- Ag2Rh5 (I4/mmm), uniaxially strained by +1% along [001]: r2SCAN-L near-Fermi-level density of states (DOS, window half-width ≈ 0.2 eV) 1.182 states/eV per atom
- ordered Cd0.2Zn0.8Te (P3m1), ε_biax = -1% in the (0001) plane: DFT (r2SCAN) strain perpendicular to the (0001) plane 0.550 %
- CHf3N3Ti (Amm2): vdW-DF3-opt1 near-Fermi-level density of states (DOS, window half-width ≈ 0.2 eV) 0.308 states/eV per atom
- BeCdPb2Bi4 (I-4): PET-OMat-S (machine-learned potential) K0 32 GPa
- ClPo (C2/m), ε_biax = +0.75% in the (001) plane: rVV10 (remark: without LO-TO splitting) top zone-centre optical mode 211 1/cm
- BiInS5Sr2 (Cmc2_1): hybrid DFT (HSE06) theoretical band-gap energy 2.35 eV
- geikielite (MgTiO3) (R-3), -2.4% uniaxial strain along [1-100]: DFT (PBEsol) low-frequency dielectric constant 18.6; vs measured: unstrained MgTiO3 (R-3): static permittivity 17.3 (ceramic, microwave, near 10 GHz; sintered at 1350 C from mechanically activated powder)
- Ga3Pt2Y (P6/mmm): DFT (PBEsol) second-order elastic constant C33 290.2 GPa, second-order elastic constant C44 57.22 GPa, Drude ħω_p (rms average over x, y and z) 5.500 eV, basal-plane Drude plasma energy ħω_p 5.326 eV, free-carrier plasma energy in the c direction 5.832 eV, direction-averaged ρλ 13.36 10⁻¹⁶ Ω m²
- Au2KPSe4 (I222), at p = 6 GPa: evGW0@r2SCAN theoretical min. direct gap 0.811 eV
- B2 CoGa, [001]–[110] shear strain: +2.25%: AM05 theoretical band-gap energy 0.00 eV
- In6N3OS2 (C2/m): DFT (LDA) (remark: doubtful: it includes the strain energy of another functional's geometry) E_form -0.28 eV/atom
- NaIn2GaCl4 (P2/m): DFT (LDA) E_form -1.09 eV/atom
- ClCs2F3Pd (Amm2): DFT (r2SCAN) (remark: doubtful) me* 2.49 m₀
- BiIn2LaS4 (P2/m): DFT (PBEsol) K0 44 GPa
- Pd5Pt (P4/mmm): DFT (r2SCAN) K0 198 GPa
- VW (Cmmm): MS-PBEl near-Fermi-level density of states (DOS, window half-width ≈ 0.2 eV) 0.918 states/eV per atom, mean carrier speed at the Fermi energy 4.990 10⁵ m/s
- As2Ga2InP (Cm): DFT (PBEsol) K0 68 GPa
- K2Sn2Se5S (P1): MACE-MPA-0 (machine-learned potential) E_form -0.66 eV/atom
- FeNiPt2 (P4/mmm), (001) plane strained biaxially by +1%, remaining dimensions unchanged: r2SCAN+rVV10 near-Fermi-level density of states (DOS, window half-width ≈ 0.2 eV) 0.607 states/eV per atom, mean carrier speed at the Fermi energy 4.196 10⁵ m/s, spin polarization around the Fermi energy -54.91 %, maximum spin magnetic moment on a single atom 3.463 μB
- CuNaSe (Cmcm), at p = 2 GPa: DD-PBE0 theoretical band-gap energy 2.55 eV
- L12 FePt3, ε_biax = -1.6% in the (001) plane: hybrid DFT (HSE06) (remark: not the ground state) cell volume per atom 14.5 Å³/atom; vs measured: unstrained FePt3 (Pm-3m): volume 14.42 Å³/atom (diffraction)
- CaZn7O8 (P3m1): DFT (PBEsol) (remark: doubtful) low-frequency dielectric constant 9.9
- YbOCl (ytterbium oxychloride) (R-3m), at p = 2 GPa: r2SCAN+D3(BJ) cell volume per atom 17.5 Å³/atom
- Ti2Mo2Ru (I4/mmm): DFT (r2SCAN) theoretical band-gap energy 0.00 eV
- Al4AsB2P5 (P3m1), ε_biax = +1.5% in the (0001) plane: CHGNet 0.3.0 (machine-learned potential) elastic strain energy 1.731 meV atom⁻¹, mean in-plane normal stress in the tension-positive convention 1.228 GPa
- AgAu6Li (Cmmm): r2SCAN+SOC cell volume per atom 16.8 Å³/atom
- Li2AgBiBr6 (R3), +1% biaxial strain in the (0001) plane: DFT (LDA) cell volume per atom 25.4 Å³/atom
- IrPtCu2 (P4mm): WC near-Fermi-level density of states (DOS, window half-width ≈ 0.2 eV) 0.999 states/eV per atom, mean carrier speed at the Fermi energy 3.183 10⁵ m/s
- CrIr3Mn3V (P-6m2), uniaxially strained by +2% along [11-20]: r2SCAN-L cell volume per atom 12.7 Å³/atom
- Zn2GeSiSb2As2 (C2): DFT (PBEsol) cell volume per atom 24.6 Å³/atom
- As2GaIn4P3 (Imm2): DFT (PBEsol) lowest optical phonon frequency at Γ (imaginary shown as negative) 43.55 1/cm, isotropic average of the lattice thermal conductivity tensor at 300 K 17.41 W m-1 K-1, orientation-averaged phonon thermal conductivity at 300 K for isotopically pure material 17.48 W m-1 K-1
- Br3ClKNa2Tl (Pm): HSE06+BSE binding energy of the first direct exciton 0.767 eV, excitation energy of the lowest-lying bright excitonic state 3.827 eV, refractive index at λ = 589 nm from the Bethe–Salpeter equation 2.074